First-principles data

crystal	symmetry	case	theory	remark	highest Γ-point phonon frequency [cm^-1]	experimental value
MgHgZnTe3	Imm2	-	SevenNet-l3i5+D3(BJ) (machine-learned potential)	without LO-TO splitting	259	-
V4MnRu	P4/mmm	-	MACE-MPA-0 (machine-learned potential)	without LO-TO splitting	328	-
Hf3TeS5	P31m	-	PET-OMAD-S+D3(BJ) (machine-learned potential)	without LO-TO splitting	319	-
Ba2UZnO6	Fm-3m	biaxially strained by +1.5% in the (001) plane	PBEsol	without LO-TO splitting	731	unstrained Ba2UZnO6 (Fm-3m): highest zone-centre phonon 762 cm⁻¹ (powder, Raman)
NaBrI6	R-3m	-	PET-OMat-S (machine-learned potential)	without LO-TO splitting	189	-
LiAu4	Immm	-	SevenNet-l3i5 (machine-learned potential)	without LO-TO splitting	362	-
SrCd5	F-43m	-	LDA	without LO-TO splitting	215	-
CsNa2Cl3	P-3m1	-	PET-OMAD-S (machine-learned potential)	without LO-TO splitting	210	-
SrPtO3	P63/mmc	-	PET-MAD-S 1.6 (machine-learned potential)	without LO-TO splitting	642	-
ordered Cs0.5K0.5CaBi	P4mm	-	LDA+SOC	without LO-TO splitting	191	-
RaAg2SiS4	I222	-	PET-MAD-S 1.6 (machine-learned potential)	doubtful: it relaxed to a cell whose proportions differ from the given one's by over 8%; without LO-TO splitting	485	-
MoIr2Co	Amm2	-	PBEsol	without LO-TO splitting	239	-
LiZrIrSn	F-43m	-	r2SCAN	without LO-TO splitting	378	-
Fr4HgP2	R-3m	-	PBEsol	without LO-TO splitting	319	-
InNiSb	F-43m	-	SevenNet-0 (machine-learned potential)	without LO-TO splitting	132	-
Sb2SeO6	Ccce	-	MACE-MPA-0 (machine-learned potential)	without LO-TO splitting	771	-
In2Al3N4Sb	Imm2	-	PET-OMat-S (machine-learned potential)	without LO-TO splitting	688	-
TaPt2Cu	P4/mmm	-	PET-OMat-S (machine-learned potential)	without LO-TO splitting	193	-
Fe2AgMg3	P4/mmm	-	HSE06	doubtful; without LO-TO splitting	245	-
Ta2GeSeTe	P3m1	-	rev-vdW-DF2	without LO-TO splitting	269	-
SiN2O7	P63/m	-	MACE-MPA-0 (machine-learned potential)	without LO-TO splitting	933	-
MoAl5	R32	-	EAM (force field)	doubtful: it relaxed to a cell whose proportions differ from the given one's by over 8%; without LO-TO splitting	268	-
RhCu11	C2/m	-	PBEsol	without LO-TO splitting	267	-
RbKCsP	P63mc	-	PBEsol	without LO-TO splitting	175	-
Pb3Ge2O7	R-3c	-	PBEsol	without LO-TO splitting	777	-
ScZn4As2	P42/mnm	-	MACE-MPA-0 (machine-learned potential)	without LO-TO splitting	174	-
Ba3Lu2Se6	I4/mmm	-	MACE-MPA-0 (machine-learned potential)	without LO-TO splitting	221	-
Sc4CoCu3	P4/mmm	-	LDA	without LO-TO splitting	281	-
Al7NP6	I-4m2	-	PET-MAD-S 1.6+D3(BJ) (machine-learned potential)	without LO-TO splitting	572	-
Au3Ge	I4/mmm	-	PBEsol	without LO-TO splitting	135	-
Zn2Si	Fm-3m	-	PBEsol	without LO-TO splitting	253	-
MgHfNi4	F-43m	-	SevenNet-l3i5 (machine-learned potential)	without LO-TO splitting	326	-